manganese disulphide (MnS$_2$) in Pnnm, +1.5% (001) biaxial strain
functional: DFT (PBE)
volume: 15 Å³ per atom
expt.: unstrained MnS2 (Pa-3): volume 18.76 Å³/atom (diffraction)

Al$_2$FeLaO$_6$ in R32
functional: MACE-MPA-0 (machine-learned potential)
remark: not the ground state
volume: 10 Å³ per atom

8H-SiC in P63mc, +1.6% biaxial strain in the (0001) plane
functional: GFN1-xTB (tight binding)
volume: 12 Å³ per atom
expt.: unstrained SiC (8-layer polytype, P63mc): volume 10.34 Å³/atom (diffraction)

NaCl-type tin antimonide, +2.4% (001) biaxial strain
functional: PBE+D3(BJ)
volume: 29 Å³ per atom
expt.: unstrained SnSb (Fm-3m): volume 28.79 Å³/atom (diffraction)

Al$_2$TiHf$_3$C$_2$ in P$\bar{3}$m1, ordered, space group P$\bar{3}$m1, 17% unlike pairs
functional: DFT (PBEsol)
volume: 16 Å³ per atom

diniobium pentoxide (Nb$_2$O$_5$) in P2/m, -3% [010] uniaxial strain
functional: DFT (PBE)
volume: 14 Å³ per atom
expt.: unstrained Nb2O5 (C2/c): volume 11.91 Å³/atom (diffraction)

Ir$_3$ZrB$_2$ in P6/mmm
functional: SevenNet-l3i5 (machine-learned potential)
volume: 13 Å³ per atom

CoCdO$_2$ in P4/mmm
functional: DFT (PBE)
remark: not the ground state
volume: 12 Å³ per atom

platinum monosilicide (PtSi) in Pmmn
functional: DFT (PBEsol)
volume: 14 Å³ per atom
expt.: PtSi (Pnma): volume 14.79 Å³/atom (diffraction)

NbTiSi$_2$ in Pmmm, -1.5% [010] uniaxial strain
functional: DFT (PBE)
volume: 15 Å³ per atom

Li2ZrMoO6 in R3, at 5 GPa
functional: PET-OMAD-S (machine-learned potential)
volume: 10 Å³ per atom

TiZrBa$_2$O$_6$ in P4/mmm, -0.75% (001) biaxial strain
functional: rigid-ion Morse (force field)
volume: 14 Å³ per atom

rock salt mercury(II) telluride in Fm$\bar{3}$m
functional: WC
volume: 27 Å³ per atom
expt.: HgTe (F-43m): volume 34.01 Å³/atom (diffraction)

InNi$_2$Sb in Immm, at 4 GPa
functional: DFT (PBE)
volume: 16 Å³ per atom

SnZrPb$_2$O$_6$ in I4mm
functional: PET-OMAD-S (machine-learned potential)
volume: 14 Å³ per atom

YLaN$_2$ in P4/mmm
functional: DFT-LDA
volume: 16 Å³ per atom

AlGaBN$_3$ in P3m1
functional: SevenNet-l3i5 (machine-learned potential)
volume: 9 Å³ per atom

TaMoN2 in Imm2
functional: PET-OMat-S (machine-learned potential)
volume: 11 Å³ per atom

Sn3GeTe3Se in R3m
functional: DFT (PBE)
volume: 32 Å³ per atom

Zr$_2$SnPb$_3$O$_9$ in Cmmm, at 12 GPa
functional: SevenNet-l3i5 (machine-learned potential)
volume: 14 Å³ per atom

wurtzite SiGe in P63mc
functional: DFT-LDA
volume: 21 Å³ per atom

rock salt yttrium monoselenide
functional: r2SCAN meta-GGA
volume: 24 Å³ per atom
expt.: volume 23.19 Å³/atom (diffraction)

Sn$_3$Pb$_4$Se$_7$ in R$\bar{3}$m, ordered, space group R$\bar{3}$m, 43% unlike pairs
functional: MACE-MPA-0 (machine-learned potential)
volume: 29 Å³ per atom

Ti$_2$PbBaO$_6$ in Pmm2, -0.8% (010) biaxial strain
functional: DFT (PBE)
remark: doubtful: it relaxed to a cell whose proportions differ from the given one's by over 8%
volume: 14 Å³ per atom

ZnHgPI in Pmm2, +2% (001) biaxial strain
functional: PET-OMAD-S (machine-learned potential)
volume: 28 Å³ per atom

TiNbMo2N4 in Cm, at 3 GPa
functional: DFT (PBE)
volume: 10 Å³ per atom

LuYSi$_2$O$_7$ in C2
functional: DFT (PBE)
volume: 13 Å³ per atom

gray antimony (Sb)
functional: WC
volume: 30 Å³ per atom
expt.: volume 30.14 Å³/atom (diffraction)

GeHfCSn in R3m, at 2 GPa
functional: PET-OMat-S (machine-learned potential)
volume: 21 Å³ per atom

Al$_2$SrSi$_2$ in P$\bar{3}$m1
functional: DFT (PBE)
volume: 23 Å³ per atom

Ga$_2$NP in Amm2
functional: r2SCAN+D3(BJ)
volume: 18 Å³ per atom

Ga$_2$Cd$_3$Pt$_3$ in Pmm2, -0.8% [001] uniaxial strain
functional: PET-OMat-S (machine-learned potential)
volume: 19 Å³ per atom